According to SevenNet-l3i5 (machine-learned potential), trigonal GaInAsSb [P3m1, No. 156] (+1.6% equibiaxial strain in (101̄0), other strain components zero) has an E_strain of 4.468 meV/atom and a half-trace of the in-plane stress tensor (compression negative) of 1.428 GPa.
According to PBE+D3(BJ), orthorhombic CdTe₅ [Pmna, No. 53] ([010] axis strained uniaxially by -0.5%) has a calculated Eg of 0.00 eV.
According to DFT-PBEsol, cubic Ge₃As₄ [I4̄3d, No. 220] has an avg. NN distance rNN of 2.478 Å, a unit-cell edge length a of 8.521 Å and an average As-site bond length (3 nearest neighbors) of 2.478 Å.
At the PBE+U level, rhombohedral Au₂Eu₂Sr [R3̄, No. 148] shows a magnetic moment per atom of 2.93 μ_B/atom.
In experiments on BaF2 (Fm-3m), the smallest direct gap is 11.0 eV (far-UV reflectance). According to WC, cubic barium fluoride has a calculated minimum direct energy gap of 7.029 eV.
As measured, MgS (Fm-3m) has a volume of 17.61 Å³/atom (diffraction). According to MACE-MPA-0 (machine-learned potential), B1 magnesium sulphide has a V/N of 17.7 Å3/atom.
At the DFT (LDA) level, HgGeO3 [R32] (at 3 GPa) (remark: doubtful) shows an electronic DOS in a window of about ±0.2 eV centered on the Fermi energy of 0.032 states/eV per atom.
According to PBE+D3(BJ), trigonal GaIn₃Se₃S [P3m1, No. 156] (biaxially strained by +1.5% in the (0001) plane) has a unit-cell edge length a of 3.983 Å, a unit-cell edge length c of 16.30 Å, a mass density of 5.066 g/cm³, an avg. NN distance rNN of 2.600 Å, a distance from gallium to the closest atom in its first coordination shell of 2.545 Å and a maximum first-shell bond length around gallium of 2.634 Å.